## Cr3Si-type triniobium aluminide
PET-OMat (a learned potential that was trained on PBE), at its own relaxed structure and not DFT's results
V/N: 17.7 Å³/atom

## Er (erbium metal) (space group P6$_{3}$/mmc)
vdW-DF2 results
remark: 4f moments left out
spin moment of erbium: 0.00 μ_B
experiment: ordered moment 9 μB (hcp, for Er, neutron diffraction)

## ReB$_{4}$ (rhenium tetraboride) (space group P6$_{3}$/mmc)
r2SCAN+rVV10, Reuss's bound, as under hydrostatic pressure results
B$_{0}$: 315 GPa

## CsCl-type YAg
r2SCAN+rVV10 results
formation energy from the elements: -0.32 eV atom⁻¹
experiment: formation enthalpy -0.278 eV/atom

## chalcopyrite ZnGeAs2 (space group I-42d)
r²SCAN results
V/N: 22.5 Å³/atom
experiment: volume 22.40 Å³/atom (diffraction)

## fluorite-type AuGa$_{2}$
r2SCAN+rVV10 results
E$_{coh}$: 3.50 eV atom⁻¹

## K$_{2}$CuIn$_{3}$Se$_{6}$ (space group C2/c)
revPBE results
lattice constant a: 11.839 Å
b lattice parameter: 11.870 Å
c: 22.195 Å
lattice angle β: 97.83 deg

## bcc tungsten
SCAN results
B$_{0}$: 330 GPa
experiment: bulk modulus 310 GPa (bcc, 298 K)